Computed values

crystal  space group  system  theory  result  lab value
Al<sub>3</sub>B<sub>4</sub>N<sub>7</sub>  R3m, no. 160  uniaxial strain ∥ [11-20]: -0.5%  r2SCAN  computed minimum direct band gap 4.627 eV  -
C<sub>22</sub>H<sub>14</sub>N<sub>2</sub>  P2<sub>1</sub>/c, no. 14  pressure: 4 GPa  rVV10  computed minimum direct band gap 1.872 eV  -
La<sub>4</sub>Ti<sub>3</sub>O<sub>12</sub>  R-3, no. 148  -3% equibiaxial strain in (11-20)  EV93  computed minimum direct band gap 2.915 eV  unstrained La4Ti3O12 (R-3): band gap 3.95 eV (powder, diffuse reflectance onset)
CdPb4S5  I4/mmm  +2% uniaxial strain along [100], other dimensions held  evGW@r2SCAN  computed minimum direct band gap 1.379 eV  -
KNbO3  Pm-3m  at 8 GPa  DD-r2SCANH  computed minimum direct band gap 4.124 eV  -
chalcopyrite CdSnP2  I-42d  -  PBEsol  computed minimum direct band gap 0.367 eV  band gap 1.17 eV
copper aluminium ditelluride  I-42d, no. 122  uniaxial strain ∥ [001]: -0.75%  GLLB-SC  computed minimum direct band gap 2.421 eV  unstrained CuAlTe2 (I-42d): band gap 2.06 eV (approximate)
Ba4YSbSe8  Cmmm  -  HSE06  computed minimum direct band gap 0.369 eV  -
Ga<sub>4</sub>TeS<sub>3</sub>  Pm, no. 6  +1.12% shear, axes [100] and [010]  LDA  computed minimum direct band gap 0.952 eV  -
C<sub>8</sub>H<sub>8</sub>ClNO<sub>6</sub>  P-1, no. 2  pressure: 6 GPa  rVV10  computed minimum direct band gap 2.563 eV  -
Mg2CdZnS4  Cm  at 6 GPa  ωB97X  computed minimum direct band gap 8.255 eV  -
NaHSe  P21/m  +1.5% shear strain between [001] and [010]  HISS  computed minimum direct band gap 4.009 eV; directional harmonic mean hole mass ⟨1/m<sub>h</sub>*⟩⁻¹ 0.723 m_e; energy difference ΔE with respect to the unstrained lattice 0.083 meV per atom; stress in shear 0.092 GPa  -